Computed values

Calculations on triclinic MgSiF₆·2H₂O (space group P-1) with r²SCAN+rVV10 yield a calculated band gap of the free-standing monolayer of 7.81 eV.
Calculations on orthorhombic Rb₂Pt₃Te₄ (space group Fmmm) with r²SCAN yield a net magnetic moment μ of 0.00 Bohr magnetons per atom.
With r²SCAN+U, we obtain for monoclinic SrMnOF₄ (space group P2₁) an atomic volume of 12.9 A^3/atom.
Measurements on AgIO3 (Pca21) find a volume of 15.94 Å³/atom (diffraction). Calculations on orthorhombic AgIO₃ (space group Pnma) with r²SCAN yield an atomic volume of 15.4 A^3/atom.
Calculations on trigonal NaLu₂HF₆ (space group P3) with HSE yield a calculated direct band gap of 6.09 eV, a mass density of 6.69 g/cm^3 and an energy relative to competing phases of 27 meV/atom.
Calculations on monoclinic BaSO₃ (space group P2₁/m) with PBE0 yield an atomic volume of 16.5 A^3/atom.
With r²SCAN, we obtain for SrLaTiO4 (space group I4mm) a formation enthalpy of -3.37 eV/atom.
With r²SCAN+rVV10, we obtain for Zr2(CN2)N2 (space group P-3m1) an atomic volume of 12.5 A^3/atom.
With r²SCAN+rVV10, we obtain for trigonal RbBiAl₂O₆ (space group P312) an atomic volume of 15.7 A^3/atom.
With HSE, we obtain for tetragonal Na₂ZrWN₄ (space group I-4) a calculated E_g of 3.68 eV.
With GGA-PBE, we obtain for trigonal GaAlN₂ (space group P3m1) a calculated direct band gap of 2.69 eV.
Calculations on rhombohedral La₂YO₄F (space group R-3m) with HSE yield a formation enthalpy of -3.61 eV/atom.
Calculations on hexagonal Ni₂Te₃ (space group P6₃/mmc) with r²SCAN yield an atomic volume of 21.9 A^3/atom.
Calculations on tetragonal TiV (space group P4/nmm) with GGA-PBE yield a mass density of 5.32 g/cm^3, an energy relative to competing phases of 41 meV/atom, a cohesive energy per atom of 5.29 eV/atom and an electronic DOS g(E_F) of 1.88 per eV per atom.
With r²SCAN+U, we obtain for monoclinic SrCaFe₂O₅ (space group Cc) a mass density of 4.53 g/cm^3.
In the lab, Cs2PdBr6 (Fm-3m) shows a band gap of 1.6 eV (vacancy-ordered perovskite, direct). With optB86b-vdW, we obtain for vacancy-ordered double perovskite Cs2PdBr6 (space group Fm-3m) a calculated E_g of 0.50 eV.